Calculated properties

Measurements on BaYCo2O5 (P4/mmm) find a volume of 12.61 Å³/atom (diffraction). Calculations on BaYCo₂O₅ (P1, no. 1) with r2SCAN+U yield a volume per atom of 12.7 Å^3/atom.
With r²SCAN, we obtain for MgPtZn₄ (F4̄3m, no. 216) an absorption cross section per unit volume of a small sphere in water from 400 to 700 nm of 6.6 μm²/μm³ and an absorption cross section per unit volume of a small sphere in water from 700 to 1350 nm of 1.4 μm²/μm³.
Calculations on FrLiAmO₃ (Cmcm, no. 63) with r²SCAN yield a transport spin polarization of 100 %.
With r2SCAN + spin-orbit coupling, we obtain for Sr₈AuP₅ (I4̄, no. 82) a magnitude of the valence-band spin splitting of 33 meV and a conduction-band spin splitting Δ_c of 150 meV.
Calculations on CsMnMo2O8 (C2/m) with r2SCAN+U yield an energy offset ΔE to the next same-spin valence band of 0.97 eV.
Calculations on Ta2CSb2 (R-3m) with r2SCAN+rVV10 yield a partial DOS of Ta 5d states at E_F per eV and Ta atom of 0.63, a partial DOS of C 2p states at E_F per eV and C atom of 0.070, a partial DOS of Sb 5s states at E_F per eV and Sb atom of 0.018 and a partial DOS of Sb 5p states at E_F per eV and Sb atom of 0.34.
With r²SCAN, we obtain for NpPu₂N₃ (Immm, no. 71) a g(E_F) of 0.71 per eV per atom.
Calculations on BaPbAl4O8 (Imm2) with r²SCAN yield a volume per atom of 14.0 Å^3/atom.
Calculations on MgIn₂I₆ (R3, no. 146) with r2SCAN+rVV10 yield a NN Mg–I separation of 2.92 Å and a NN In–I separation of 2.94 Å.
Calculations on MnSiON (Pca2₁, no. 29) with r²SCAN yield a Drude plasma frequency of 0.47 eV, a square root of the mean-square Fermi velocity of 1.88 ×10⁵ m/s, a ρλ of 446 ×10⁻¹⁶ Ω m², a min. plasma freq. of 0.36 eV, a ħω_p (max) of 0.61 eV and a resistivity–mean free path product along the best axis of 292 ×10⁻¹⁶ Ω m².
With r2SCAN+rVV10, we obtain for SrGeBi (Cmcm, no. 63) a DOS at the Fermi level (SOC included) of 0.40 per eV per atom.
With r²SCAN, we obtain for BaMgPtZn₂ (Imm2, no. 44) a g(E_F) of 0.47 per eV per atom.